LDA gives WMoP2Br2 in P-6m2 (at 1 GPa) a density of states within about 0.2 eV of the Fermi level of 0.867 states/eV per atom.
r²SCAN predicts that RuCuAl<sub>4</sub> in I422 (remark: doubtful: it includes the strain energy of another functional's geometry) has a formation energy of -0.32 eV/atom.
GGA-PBE predicts that Ga<sub>2</sub>NAs in P3m1 (-1.2% biaxial strain in the (0001) plane) has a density of states within about 0.2 eV of the Fermi level of 0.138 states/eV per atom, an energy relative to the unstrained cell of 2.787 meV/atom and a mean in-plane stress, positive in tension of -2.161 GPa.
PET-OMat-S (machine-learned potential) gives half-Heusler YPtSb (+1% biaxial strain in the (001) plane) a volume of 24.4 Å³/atom. Measurements on unstrained YPtSb (F-43m) find a volume of 23.05 Å³/atom (diffraction).
PBE+D3(BJ) predicts that Cd<sub>2</sub>AsI in P3m1 (remark: doubtful) has a shear modulus (Hill average) of 5.28 GPa, a Young's modulus (Hill average) of 14.89 GPa, an elastic constant C11 of 51.08 GPa, an elastic constant C12 of 42.48 GPa, an elastic constant C13 of 10.21 GPa and an elastic constant C33 of 36.94 GPa.
GGA-PBEsol gives a 2D slab of InBiSb<sub>4</sub>Se<sub>6</sub>Te<sub>3</sub> (+4.8% biaxial strain in its plane) (remark: doubtful) an electron affinity of 5.07 eV.
GW (G0W0@PBE) predicts that ordered CdS<sub>0.5</sub>Se<sub>0.5</sub> in P-4m2 (+2% uniaxial strain along [100]) has a calculated smallest direct gap of 1.238 eV.
GGA-PBEsol gives MgZnIn<sub>4</sub>O<sub>8</sub> in F-43m a volume of 12.8 Å³/atom.
WC gives WSi<sub>3</sub>C<sub>4</sub> in P3m1 a density of states within about 0.2 eV of the Fermi level of 0.281 states/eV per atom.
PBE0 gives Zn<sub>4</sub>SSe<sub>2</sub>Te in P3m1 a calculated smallest direct gap of 2.124 eV.
GGA-PBE predicts that Ba<sub>2</sub>ZrTiO<sub>6</sub> in P4/mmm (+2% biaxial strain in the (001) plane, other dimensions held) has a calculated band gap of 2.12 eV. Experimentally, unstrained Ba2ZrTiO6 (alloy, Pm-3m) has a band gap of 3.3 eV (diffuse reflectance).
GGA-PBEsol gives 4H-SiC in P6<sub>3</sub>mc (+2% uniaxial strain along [11-20]) an energy relative to the unstrained cell of 5.441 meV/atom and a uniaxial stress, positive in tension of 8.833 GPa.
vdW-DF-C09 predicts that SbTaS<sub>2</sub>Se<sub>2</sub> in P-6m2 has a density of states within about 0.2 eV of the Fermi level of 0.607 states/eV per atom.
MACE-MPA-0 (machine-learned potential) predicts that α-GeTe (+1.5% biaxial strain in the (0001) plane) has a lowest optical phonon at the zone centre (negative if imaginary) of 98.11 cm⁻¹.
r²SCAN predicts that Au<sub>3</sub>Cu<sub>3</sub>Sn<sub>2</sub> in P-6m2 (-1% biaxial strain in the (0001) plane) has a strain normal to the (0001) plane of 1.199 %.
GGA-PBE predicts that HfTiV<sub>2</sub>O<sub>8</sub> in P2 (+1.6% biaxial strain in the (001) plane) has a calculated band gap of 0.00 eV.
HSE predicts that bromargyrite (AgBr) (+1% biaxial strain in the (111) plane, other dimensions held) has a calculated band gap of 2.02 eV. Experiment gives unstrained AgBr (Fm-3m) a band gap of 2.5 eV (powder, UV-vis diffuse reflectance).
GGA-PBE predicts that Cu<sub>2</sub>Mn<sub>2</sub>AsBi in P4mm has a density of states within about 0.2 eV of the Fermi level of 0.560 states/eV per atom, a spin polarisation near the Fermi level of -35.32 % and a largest spin moment on one atom of 3.657 μB.
PET-OMat-S (machine-learned potential) gives SnCdZn2O4 in Amm2 a lowest optical phonon at the zone centre (negative if imaginary) of -37.08 cm⁻¹.
HSE gives NaLaZr2O6 in Fm-3m a calculated smallest direct gap of 4.370 eV.
GGA-PBEsol predicts that calcite-type ScBO3 in R-3c has a static dielectric constant of 14.4.
LDA gives AgCuI<sub>2</sub> in P3m1 a formation energy of -0.35 eV/atom.
SevenNet-0+D3(BJ) (machine-learned potential) predicts that InGaSeTe in R3m (-3% biaxial strain in the (0001) plane) has a lowest optical phonon at the zone centre (negative if imaginary) of 29.22 cm⁻¹.
r²SCAN gives beta-tridymite SiO<sub>2</sub> in P6<sub>3</sub>/mmc (+0.8% biaxial strain in the (10-10) plane) a lattice constant c of 8.610 Å, a density of 1.952 g/cm³, a mean distance to the nearest neighbour of 1.606 Å, a shortest distance from O to its first shell of neighbours of 1.604 Å, a longest distance from O to its first shell of neighbours of 1.610 Å and a strain normal to the (10-10) plane of -0.759 %. When unstrained SiO2 (high tridymite, P63/mmc) is measured, the density is 2.2 g/cm³ (high-temperature form). When unstrained SiO2 (tridymite, P63/mmc) is measured, a = 5.046, c = 8.256 Å.
PW91 gives CoSe in P6<sub>3</sub>/mmc (remark: doubtful) a magnetic moment of 0.09 μB/atom.
GGA-PBEsol predicts that BaCd<sub>2</sub>Sb<sub>2</sub> in P-3m1 has a volume of 31.4 Å³/atom.
Stillinger-Weber (force field) predicts that Cd<sub>5</sub>S<sub>2</sub>Se<sub>2</sub>Te in I-4m2 has an elastic constant C44 of 35.46 GPa, a Poisson's ratio (Hill average) of 0.260, a longitudinal speed of sound in a polycrystal of 4.139 km/s, a transverse speed of sound in a polycrystal of 2.359 km/s and an elastic Debye temperature of 258.2 K.
LDA predicts that alpha-SeBr (at 2 GPa) has an electron effective mass of 0.31 m_e.
LDA predicts that SrNi<sub>2</sub>Sb<sub>2</sub> in P-4m2 has a volume of 20.1 Å³/atom.
optB88-vdW predicts that Mn<sub>2</sub>Sb<sub>2</sub>O<sub>5</sub> in P-3m1 (at 3 GPa) (remark: doubtful: the average over energy may be far from the value at the Fermi level itself, and can even change the other way) has a density of states within about 0.2 eV of the Fermi level of 0.112 states/eV per atom and a spin polarisation near the Fermi level of 68.24 %.
r2SCAN+D3(BJ) predicts that 3R-WS<sub>2</sub> in R3m (-2.25% biaxial strain in the (0001) plane, other dimensions held) has an electron effective mass of 0.48 m_e.
GGA-PBE predicts that ZrTiPdSi<sub>3</sub> in Amm2 (on the lattice of ZrTiNiSi3) has a density of states within about 0.2 eV of the Fermi level of 0.684 states/eV per atom.